r2SCAN meta-GGA gives LuTaO4 (space group P21) a mean atomic volume of 11.2 Å3/atom. Measurements on LuTaO4 (P2/c) find a volume of 11.92 Å³/atom (diffraction). r2SCAN meta-GGA predicts that orthorhombic titanium monosilicide (TiSi) (space group Cmmm) has a mean atomic volume of 14.4 Å3/atom. GGA-PBE gives tetragonal CsGaO2 (space group I-42d) a mean atomic volume of 18.4 Å3/atom. r2SCAN meta-GGA predicts that tetragonal SrOs2Si2 (space group I4/mmm) has a mean atomic volume of 18.2 Å3/atom. r2SCAN meta-GGA gives trigonal Ba2CoPtO6 (space group P-3m1) a mean atomic volume of 14.1 Å3/atom. HSE06 hybrid DFT gives KCuZrTe3 (space group Cmcm) a mean atomic volume of 30.1 Å3/atom. HSEsol predicts that RbCu4Br5 (space group F-43m) has a mean atomic volume of 26.7 Å3/atom. r2SCAN meta-GGA gives monoclinic LaAuO3 (space group C2/m) a mean atomic volume of 15.3 Å3/atom. In the lab, LaAuO3 (Pbcm) shows a volume of 15.02 Å³/atom (diffraction).